Compound  Symmetry  System  Theory  Remark  Result  experiment
ordered Zr0.5Hf0.5Si  Pmc21  -  MACE-MPA-0 (machine-learned potential)  -  softest optical mode frequency at q = 0 (negative if unstable) 92.78 cm⁻¹  -
AgAl  Pm  +3% biaxial strain in the (001) plane  r2SCAN  doubtful  total energy per atom referenced to zero strain 13.75 meV/atom  -
ZnSc2O4  Fd-3m  -1% biaxial strain in the (001) plane  PBEsol  -  computed bandgap 3.02 eV  -
C2SiTi  P3m1  +2% biaxial strain in the (0001) plane  LDA  doubtful  total (electronic + ionic) dielectric constant 19.5  -
β-sodium disulfide  -  -  GW (G0W0 from PBE)  -  computed bandgap 2.96 eV  -
ordered In0.5Ga0.5N  P3m1  +2% biaxial strain in the (10-10) plane  PET-OMat-S (machine-learned potential)  -  volume 14.3 Å3/atom  -
WReSe4  -  sheet  PBE  -  average nearest-neighbor distance ⟨d_NN⟩ 2.527 Å; thickness d from the bottommost to the topmost atom 3.605 Å; cell length a 3.247 Å; length of lattice vector b 5.792 Å; average W-site bond length (6 nearest neighbors) 2.570 Å  -
alpha-lithium metaborate  -  -1.5% uniaxial strain along [001]  CHGNet 0.3.0 (machine-learned potential)  doubtful: it relaxed to a cell whose proportions differ from the given one's by over 8%  total energy per atom referenced to zero strain 0.142 meV/atom; axial stress under uniaxial loading (tensile positive) -0.336 GPa  -
fcc tin  -  +1.2% uniaxial strain along [111]  RPBE+SOC  -  DOS near E_F (about ±0.2 eV) 0.533 states/eV per atom; Fermi-surface average of v_F 14.87 10⁵ m/s  -
FeNi  Pm-3m  -  PET-OMat-S (machine-learned potential)  -  ΔE relative to the CuPt-type structure 87.57 meV/atom  -
N3NbV2  P-6  -  PBEsol  -  DOS near E_F (about ±0.2 eV) 0.281 states/eV per atom  -
ordered HgSe0.5Te0.5  P-4m2  on the lattice of Cd2SeTe  PBEsol  -  average nearest-neighbor distance ⟨d_NN⟩ 2.698 Å; average Hg-site bond length (4 nearest neighbors) 2.726 Å  -
GeSc2Se2Te2  -  freestanding sheet  r2SCAN  doubtful  work function φ 5.17 eV  -
B4Ga3LaO12  R32  -  HSE06  -  computed lowest direct bandgap 6.299 eV  -
PbSSeSn  Amm2  -  r2SCAN+rVV10  -  E_f -0.56 eV atom⁻¹  -
Ta2O5 (tantalum pentoxide)  I4/mmm  -  PBEsol  -  volume 18.5 Å3/atom  Ta2O5 (Pmmm): volume 12.73 Å³/atom (diffraction)